First-principles data

DFT (LDA) run on SnGePb6 in P3m1, #156 finished: volume per atom = 34.5 Å3/atom
DFT-PBEsol run on orthorhombic ZnSiN2 in Pna21 finished: static dielectric constant κ = 9.8
DFT-PBEsol run on PtNi5Sn2 in I4/mmm, #139 (remark: without LO-TO splitting) finished: highest Γ-point phonon frequency = 266 cm⁻¹
DFT-HSE06 run on YNaSTe in R3m finished: calculated lowest direct bandgap = 2.918 eV
B3LYP run on Rb2MgGeTe4 in I-42m, #121, biaxially strained by -1.6% in the (100) plane finished: calculated lowest direct bandgap = 2.110 eV
PET-OMat-S (machine-learned potential) run on Cu3AlNi2O6 in C2/m, #12 finished: volume per atom = 10.8 Å3/atom
SevenNet-l3i5 (machine-learned potential) run on Hf2RuZn in Fm-3m finished: wavenumber of the lowest-lying optical phonon at the Brillouin zone centre (negative if imaginary) = 30.56 cm⁻¹
BEEF-vdW run on Hf4S5Se3 in Pm, #6 finished: calculated E_gap = 0.80 eV
PET-OMat-S (machine-learned potential) run on ferroelectric lithium niobate (remark: without LO-TO splitting) finished: highest Γ-point phonon frequency = 851 cm⁻¹ [observed: LiNbO3 (R-3): highest zone-centre phonon = 738 cm⁻¹ (powder, Raman scattering)]
DFT-r2SCAN run on CuGa3Sb2Se2 in P-4m2, #115 finished: volume per atom = 25.3 Å3/atom
PET-MAD-S 1.6 (machine-learned potential) run on Al6AsPS4 in C2/m, #12 finished: volume per atom = 16.9 Å3/atom
DFT-HSE06 run on gallium phosphide in Pa-3, #205 finished: calculated lowest direct bandgap = 0.874 eV [observed: GaP (F-43m): smallest direct gap = 2.9 eV (extrapolated to 0 K, photoconductivity)]
DFT-r2SCAN run on GdZn2Al2 in I4/mmm, #139 finished: elastic stiffness c13 = 67.46 GPa, elastic stiffness c33 = 133.3 GPa, elastic stiffness c44 = 68.90 GPa, highest spin magnetic moment among all atomic sites = 7.184 Bohr magnetons, ν_VRH = 0.239, v_L (polycrystal) = 5.116 km/s
optB86b-vdW run on Ru2GeGa in P4/mmm, #123 finished: volume per atom = 13.7 Å3/atom
MACE-MPA-0 (machine-learned potential) run on CoCuSn4 in P4/mmm, #123 finished: elastic stiffness c44 = 13.63 GPa, ν_VRH = 0.358, v_L (polycrystal) = 3.538 km/s, shear sound speed (polycrystalline) = 1.663 km/s, θ_D from the mean sound velocity = 200.8 K
DFT-PBEsol run on Zr2TiMnAl3 in P6mm finished: enthalpy of formation = -0.30 eV/atom
DFT-HSE06 run on nickel metasilicate in R-3, #148, -2.25% uniaxial deformation along [0001] finished: mean transverse strain ε_trans = 0.465 %
DFT-HSE06 run on pyrite-type SiN2, -2% uniaxial deformation along [111] finished: calculated E_gap = 6.71 eV
PET-MAD-S 1.6 (machine-learned potential) run on Ti3NbCN3 in P4mm, #99 finished: volume per atom = 10.1 Å3/atom
DFT-r2SCAN run on beta-WB in Cmcm, +1.2% uniaxial strain along [010] finished: calculated E_gap = 0.00 eV [observed: unstrained WB (Cmcm): band gap = 0 eV (a metal, no gap)]
AM05 run on aluminum niobate in I41md, #109 finished: m_h* (harmonic average over directions) = 1.816 m₀
DFT (LDA) run on KRb2BiF6 in R3, #146 finished: enthalpy of formation = -2.81 eV/atom
DFT-r2SCAN run on Cu6InSb in P-6m2 finished: enthalpy of formation = 0.04 eV/atom
DFT-r2SCAN run on ScInN2 in R3m, -0.75% uniaxial strain along [0001] finished: strain energy E_s = 0.524 meV atom⁻¹, tension-positive uniaxial stress = -1.441 GPa